{"formula": "CoPS4", "case": "two-dimensional structure", "xc": "HSE06", "electron affinity [eV]": 4.36}
{"formula": "Be12Pt intermetallic", "sg": "#139", "case": "+2.25% axial strain in the [001] direction", "xc": "LDA", "remark": "doubtful", "lowest ω_opt(Γ) (< 0 if imaginary) [cm⁻¹]": 126.8}
{"formula": "Mg3Sb2", "sg": "P-3m1", "case": "-1% biaxial strain in the (10-10) plane", "xc": "SevenNet-0+D3(BJ) (machine-learned potential)", "remark": "without LO-TO splitting", "highest Γ-point phonon frequency [cm⁻¹]": 225}
{"formula": "KYCrO3", "sg": "Imm2", "xc": "HSE06", "remark": "not the ground state", "maximum spin magnetic moment on a single atom [μ_B]": 2.813}
{"formula": "Cd2Mn3O8 (cadmium manganese oxide)", "sg": "#12", "lab value": "volume = 11.22 Å³/atom (diffraction)", "xc": "WC", "atomic volume [A^3/atom]": 11.1}
{"formula": "BiSbTe3", "case": "sheet", "xc": "PBEsol", "unit cell dimension a [angstrom]": 4.290, "average nearest-neighbor distance ⟨dNN⟩ [angstrom]": 3.039, "thickness d from the bottommost to the topmost atom [angstrom]": 7.431, "shortest bond length from Bi to its first coordination sphere [angstrom]": 3.036, "maximum distance from Bi to its first-shell neighbors [angstrom]": 3.224}
{"formula": "half-Heusler TiNiGe", "xc": "PBE", "ΔHf [eV per atom]": -0.69}
{"formula": "LiCr3Mn2O8 (lithium chromium manganese oxide)", "sg": "#166", "xc": "PBE+U", "theoretical lowest unoccupied minus highest occupied band energy on the Brillouin-zone sampling grid (can exceed the band gap, 0 if smaller than 0.1 eV) [eV]": 0.00}
{"formula": "Cu2InAlO4 (copper indium aluminum oxide)", "sg": "#164", "xc": "r2SCAN+D3(BJ)", "theoretical minimum direct band gap [eV]": 1.860}
{"formula": "Ge5Si", "sg": "#44", "case": "biaxially strained by -0.75% in the (001) plane", "xc": "GFN1-xTB (tight binding)", "elastic strain energy [meV per atom]": 0.957, "average in-plane stress (tensile positive) [GPa]": -0.854}
{"formula": "GeSn4S2Te3", "sg": "#107", "case": "P = 1 GPa", "xc": "PBEsol", "atomic volume [A^3/atom]": 26.8}
{"formula": "WSeTe", "case": "two-dimensional structure, uniaxial ε = +0.5% along the shortest lattice translation", "xc": "PBEsol", "theoretical bandgap [eV]": 1.42}